crystal, symmetry, system, experimental value, method, remark, IP [eV]
Pb3Sn2Se4Te, R3m, "(11-20) surface, 6.5 Å film", -, HSE06, -, 4.71
BaCuBiSe3, P21/m, "(010) surface, 6.2 Å film", -, HSEsol, -, 4.78
tetragonal ordered Sr0.8Ca0.2O, "I4/m, no. 87", "(110) surface, 22.6 Å film", -, vdW-DF, -, 3.00
orthorhombic LiKO, "Cmce, no. 64", "(001) surface, 12.8 Å film", -, WC, -, 3.83
trigonal VMnRbBr6, "P312, no. 149", "(11-20) surface, 6.7 Å film", -, vdW-DF-cx, -, 5.62
trigonal TiHf2Se6, "P-31m, no. 162", "nanosheet, 4 layers", -, r2SCAN+rVV10, -, 5.67
Ca3N2, P-3m1, "(10-11) surface, 14.8 Å film", -, LDA, -, 2.56
HfS2, -, "titanium substitutional on hafnium in a sheet, 11.1% Ti", -, rev-vdW-DF2, -, 6.64
Pt3S2Te4, -, sheet, -, PBEsol, -, 4.73
Al5As3Sb2, Cm, "(010) surface, 4.2 Å film", -, r2SCAN, -, 5.63
rhombohedral HgCd3S2Se2, "R3m, no. 160", "(11-20) surface, 4.2 Å film", -, r2SCAN, -, 5.96
monoclinic MnKF4, "P21/c, no. 14", "(010) surface, 11.5 Å film", -, r2SCAN+rVV10, -, 5.63
monoclinic BiSrO2Cl, "P21/m, no. 11", "(010) surface, 4.2 Å film", -, r2SCAN+D4, -, 6.00
Ba2CaB2S6, C2/m, "(100) surface, 14.9 Å film", -, LDA, -, 4.48
MgPb2S3, Immm, "(010) surface, 11.5 Å film", -, r2SCAN, -, 4.42
orthorhombic FeTlBr3, "Pnma, no. 62", "(001) surface, 22.6 Å film", -, optPBE-vdW, -, 4.82
trigonal CoAgK2H6, "P-3m1, no. 164", "(11-20) surface, 11.2 Å film", -, HISS, -, 5.17
hexagonal ZnRbP, "P63/mmc, no. 194", "(11-20) surface, 8.1 Å film", -, optPBE-vdW, -, 3.61
Bi2S2Se, Immm, "(100) surface, 12.2 Å film", -, HSE06, -, 5.61
rhombohedral WS2, -, "nanosheet, 3 layers", "WS2 (R3m): ionisation energy = 5.74 eV (film, 1 layer)", HSE06+D3(BJ), doubtful, 5.61
rhombohedral SnGaBiTe, "R3m, no. 160", "nanosheet, 2 layers", -, r2SCAN, doubtful, 3.97
monoclinic CuPdBr6, "C2/m, no. 12", "nanosheet, 2 layers", -, HSE12, -, 7.36
MnCa2I6, -, "neutral iodine vacancy in a sheet, 36-atom cell", -, r2SCAN, -, 3.23
K2PdF4, C2/m, "(110) surface, 5.0 Å film", -, PBEsol, -, 4.38